First-principles data

optB86b-vdW run on Mn5Si3-type Zr5Si3 (P63/mcm) finished: speed of sound for longitudinal waves = 6.47 km s⁻¹, shear sound velocity = 3.79 km s⁻¹, Debye temperature θD = 468 K [observed: Debye temperature = 434 K (calorimetric, low-temperature specific heat)]
PBE0 run on monoclinic KInSe2 (No. 15) finished: V/N = 32.5 Å³/atom [observed: volume = 31.17 Å³/atom (diffraction)]
LAK run on monoclinic Ag2MoI4O14 (No. 15) finished: unit cell dimension a = 12.830 Å, b-axis lattice constant = 5.788 Å, cell length c = 17.721 Å, angle β between lattice vectors a and c = 98.99 deg
revTPSS run on α-titanium carbosilicide finished: speed of sound for longitudinal waves = 9.31 km s⁻¹, shear sound velocity = 5.75 km s⁻¹, Debye temperature θD = 826 K [observed: longitudinal speed of sound = 9000 m/s, transverse speed of sound = 5.61 km/s (polycrystal), Debye temperature = 813 K (312 MAX phase, from elastic constants)]
MS2 run on BaZnF4 (Cmc21) finished: V/N = 14.8 Å³/atom [observed: volume = 14.85 Å³/atom (295 K, diffraction)]
hybrid DFT (HSE06) run on CsSmCdSe3 (Cmcm) (remark: 4f levels left out) finished: calculated band gap = 3.00 eV [observed: band gap = 2.45 eV (single crystal, (001) face)]
rev-vdW-DF2 run on TaPt3 (P21/m) finished: V/N = 15.7 Å³/atom [observed: volume = 15.35 Å³/atom (diffraction)]
rev-vdW-DF2 run on MgAgAs-type hafnium nickel stannide finished: V/N = 18.7 Å³/atom [observed: volume = 18.77 Å³/atom (diffraction)]